Simulation summary

orthorhombic HInO2 [#31], F_{O} (4-fold site), 1 in every 16 substituted by PW91 (remark: doubtful: it includes the strain energy of another functional's geometry) -> substitutional energy -0.28 eV
rhombohedral NbHfCN [#160], Zr_{Hf}, doped with 25% zirconium by r2SCAN -> lattice parameter along the a axis 3.195 Å, c-axis lattice parameter 15.71 Å, ⟨d⟩ from the doped site to its 6 NNs 2.287 Å, volumetric strain based on volume per atom 0.459 %
orthorhombic Ag2O3 [#43] by PBE -> cell volume per atom 13.2 A^3/atom; vs expt.: volume = 12.36 Å³/atom (diffraction)
Ni, (0001) slab, around 8 Å in thickness by LDA -> work function Φ 5.52 eV
trigonal CdH2O2 [#164], Sb_{Cd}, 1 in every 9 substituted by LDA (remark: doubtful: it includes the strain energy of another functional's geometry) -> substitutional energy 1.55 eV
pyrite-type ZnSe2, I_{Se}, 1 in every 16 substituted by PW91 -> total magnetization of the cell 1 μ_B, maximum spin magnetic moment on a single atom 0.472 μ_B
B3 MgO(110), 4.9 Å thick film by MACE-MPA-0 (machine-learned potential) -> surface energy 1.39 J m⁻²; vs expt.: MgO (Fm-3m): mean surface energy = 1 J/m² (298 K)
orthorhombic Sn3MgO4 [#25] by LDA -> m_h* (harmonic average over directions) 0.633 m_e